First-principles data

We ran r²SCAN on LaPd<sub>11</sub>Ag<sub>24</sub> intermetallic (Cm) and found that its atomic volume is 16.9 A^3/atom.
We ran r2SCAN+rVV10 on SnGe2Si2 (I-4) and found that its atomic volume is 23.5 A^3/atom.
We ran r2SCAN+rVV10 on the gallium selenide Ga<sub>7</sub>Se<sub>10</sub> (R32) and found that its atomic volume is 25.1 A^3/atom.
We ran r²SCAN on Mg2Ti3Pt21Cu2 (R-3m) and found that its atomic volume is 14.9 A^3/atom.
We ran r2SCAN+rVV10 on the platinum telluride Pt<sub>7</sub>Te<sub>13</sub> (P3) and found that its atomic volume is 26.0 A^3/atom.
We ran r²SCAN on the hafnium titanium oxide Hf<sub>2</sub>TiO<sub>6</sub> (Pbca) and found that its atomic volume is 10.9 A^3/atom.
We ran r2SCAN+rVV10 on CdAl<sub>2</sub>SiAs<sub>4</sub> (I-42m) and found that its atomic volume is 23.1 A^3/atom.
We ran r²SCAN on the tantalum nickel telluride TaNi<sub>6</sub>Te<sub>2</sub> (C2/m) (spin-restricted) and found that its atomic volume is 14.9 A^3/atom.
When La2Mg16Al (R3m) is calculated with r²SCAN, the atomic volume is 24.3 A^3/atom.
When La<sub>2</sub>SbS<sub>5</sub> (Aea2) is calculated with r²SCAN, the atomic volume is 27.2 A^3/atom.
We ran r²SCAN on LuScPd<sub>2</sub> intermetallic (Fm-3m) and found that its atomic volume is 18.9 A^3/atom.
We ran HSE06+D3 on the potassium magnesium arsenide KMgAs (P4/nmm) and found that its atomic volume is 24.9 A^3/atom.
When Ag<sub>8</sub>PbMg<sub>16</sub>CdGa<sub>6</sub>S<sub>32</sub> (P222) is calculated with r2SCANh, the atomic volume is 22.5 A^3/atom.
We ran r²SCAN on BeAl2SiN4 (I-4) and found that its atomic volume is 9.4 A^3/atom.
When the mercury zinc manganese telluride Hg<sub>2</sub>ZnMnTe<sub>4</sub> (I-42m) is calculated with r2SCAN+rVV10, the atomic volume is 32.1 A^3/atom.
When TiNi15Cu14H16 (P1) is calculated with r²SCAN, the atomic volume is 8.0 A^3/atom.
We ran r²SCAN on the tantalum tungsten arsenide Ta<sub>8</sub>W<sub>7</sub>As<sub>4</sub> (I4/mmm) and found that its atomic volume is 17.1 A^3/atom.
When LiMg<sub>3</sub>Be<sub>12</sub>HPo<sub>8</sub>Te<sub>8</sub> (P1) (spin-restricted) is calculated with r2SCAN+rVV10, the atomic volume is 25.5 A^3/atom.
We ran r2SCAN+rVV10 on the cobalt zirconium selenide CoZrSe (P4/nmm) (spin-restricted) and found that its atomic volume is 17.9 A^3/atom.
When YPd<sub>4</sub>AgHg intermetallic (Cmmm) is calculated with r²SCAN, the atomic volume is 17.3 A^3/atom.
We ran r²SCAN on the gallium oxide Ga<sub>2</sub>O<sub>3</sub> (P6<sub>3</sub>/mmc) and found that its atomic volume is 10.2 A^3/atom. As measured, Ga2O3 (C2/m) has a volume of 10.44 Å³/atom (273 K, diffraction).
When the barium magnesium selenide Ba<sub>2</sub>MgSe<sub>3</sub> (Pnma) is calculated with r2SCAN+rVV10, the atomic volume is 30.6 A^3/atom.
When the lutetium scandium oxide Lu<sub>2</sub>Sc<sub>3</sub>O<sub>7</sub> (C2/m) is calculated with GGA-PBEsol, the atomic volume is 11.3 A^3/atom.
We ran r²SCAN on the zirconium mercury nitride Zr<sub>13</sub>Hg<sub>6</sub>N<sub>8</sub> (P-3m1) and found that its atomic volume is 16.3 A^3/atom.